Calculated properties

[DFT-PBE] hexagonal MoCrB4 [P6/mmm, No. 191], +0.75% uniaxial strain along [1-100]: mean atomic volume = 8.3 Å3/atom
[PET-OMAD-S (machine-learned potential)] YSc4N5 [C2/m], -4.5% biaxial strain in the (010) plane: mean atomic volume = 11.0 Å3/atom
[DFT-PBEsol] orthorhombic Fe3Pt4Ni5 [Pmmm, No. 47]: mean atomic volume = 12.3 Å3/atom
[PBE+D3] trigonal MgZnO2 [P3m1, No. 156], -2% biaxial strain in the (10-10) plane: mean atomic volume = 12.0 Å3/atom
[DFT-PBEsol] cubic cesium telluride (Cs2Te) [Fm-3m, No. 225]: mean atomic volume = 56.6 Å3/atom
[DFT-PBE] MgGeSe2 [P3m1]: mean atomic volume = 26.7 Å3/atom
[DFT (r2SCAN)] B2 TiNi [Pm-3m], at 9 GPa: mean atomic volume = 12.7 Å3/atom [observed: TiNi (P21/m) at ambient pressure: volume 13.69 Å³/atom (diffraction)]
[GFN1-xTB (tight binding)] CuAu-ordered InGaP2 [P-4m2]: mean atomic volume = 24.1 Å3/atom
[PET-MAD-S 1.6 (machine-learned potential)] rhombohedral TaWCN [R3m, No. 160], +1.5% uniaxial strain along [0001]: mean atomic volume = 10.8 Å3/atom
[SevenNet-l3i5+D3(BJ) (machine-learned potential)] LaAlO3 [I4/mcm]: mean atomic volume = 10.9 Å3/atom [observed: LaAlO3 (Pm-3m): volume 11.11 Å³/atom (diffraction)]
[PET-OMat-S (machine-learned potential)] cubic strontium hafnate: mean atomic volume = 14.2 Å3/atom
[DFT-PBEsol] cubic lithium bismuthide, -2.25% uniaxial strain along [111]: mean atomic volume = 17.9 Å3/atom